Computed values

rigid-ion Morse (force field) predicts that Ba2TiGeO6 (Fm-3m, #225) has a volume of 12.4 Å³ per atom. DFT (LDA) predicts that HgSbP (P3m1, #156) has a density of states within about 0.2 eV of the Fermi level of 0.297 states/eV per atom and a mean Fermi velocity of 9.712 10⁵ m/s. vdW-DF-cx predicts that Cd2ZnS2Te (P3m1) has an energy of formation of -0.51 eV per atom. DFT (r2SCAN) predicts that wolframite nickel tungstate (+3% biaxial strain in (100), no Poisson relaxation) (remark: not the ground state) has a largest spin moment on one atom of 1.703 μB, an energy relative to the unstrained cell of 23.69 meV/atom and a mean in-plane stress, positive in tension of 11.15 GPa. As measured, NiWO4 (P2/c) has an ordered moment of 2.25 μB (for Ni, by neutron diffraction, on a single crystal). DFT (r2SCAN) predicts that Ta2Zr2GeSi (P4mm) (on the lattice of Ta2V2GeSi) has a calculated band gap of 0.00 eV. hybrid DFT (HSE06) gives Zn2TiSnO6 (R3, #146) (remark: without LO-TO splitting) a top optical phonon of 688 cm⁻¹. r2SCAN+SOC gives In2Ga3N3Sb2 (R3m, #160) an energy of formation of -0.08 eV per atom. PET-OMat-S (machine-learned potential) predicts that Ca4Au4AsP3 (Imm2) has a volume of 21.6 Å³ per atom.